| compound | symmetry | system | theory | remark | result | measured |
|---|---|---|---|---|---|---|
| V2CoGa | Immm, no. 71 | - | r²SCAN | - | average volume per atom 12 Å3/atom | - |
| YGaCl6 | R-3, no. 148 | - | DD-r2SCANH | - | computed smallest direct gap 5.805 eV | - |
| C6H4N2O | P2_1/c, no. 14 | at 0.5 GPa | HSE06+D3 | - | computed smallest direct gap 3.530 eV | - |
| SnHg3S4 | Fmm2, no. 42 | - | SevenNet-0 (machine-learned potential) | - | average volume per atom 29 Å3/atom | - |
| Ca2MnSbO6 | C2/m, no. 12 | shear strain of +3.6% between the [001] and [010] directions | vdW-DF-cx+U | not the ground state | total magnetic moment per atom 0.4 Bohr magnetons per atom | - |
| LaAgTiO4 | P4/nmm, no. 129 | at 12 GPa | PBEsol | - | average volume per atom 12 Å3/atom | LaAgTiO4 (P4/nmm) at ambient pressure: volume 13.31 Å³/atom (diffraction) |
| BaLaAgS3 | Cmcm, no. 63 | - | MACE-MPA-0 (machine-learned potential) | without LO-TO splitting | maximum zone-center phonon frequency (no LO-TO splitting) 253 1/cm | - |
| BaSrHg2Sb2 | P-3m1, no. 164 | - | PET-MAD-S 1.6 (machine-learned potential) | - | single-crystal elastic constant C11 52.07 GPa; single-crystal elastic constant C12 59.93 GPa; single-crystal elastic constant C13 15.06 GPa; single-crystal elastic constant C33 44.61 GPa; single-crystal elastic constant C44 18.43 GPa | - |
| CH4 (methane) | I-43m, no. 217 | at 1 GPa | LDA | - | computed band gap 7.8 eV | - |
| HoNiBi | F-43m, no. 216 | - | HSE06 | - | computed band gap 0.0 eV | - |
| Cr2PtPdNi2 | P4/mmm, no. 123 | - | r2SCAN+SOC | not the ground state; doubtful | electronic density of states near the Fermi level (within about 0.2 eV) 1.016 states/eV per atom | - |
| RbGeTe2 | I4/mcm, no. 140 | - | PET-OMat-S (machine-learned potential) | - | frequency of the lowest Γ-point optical mode (negative values denote imaginary frequencies) -62.80 1/cm | - |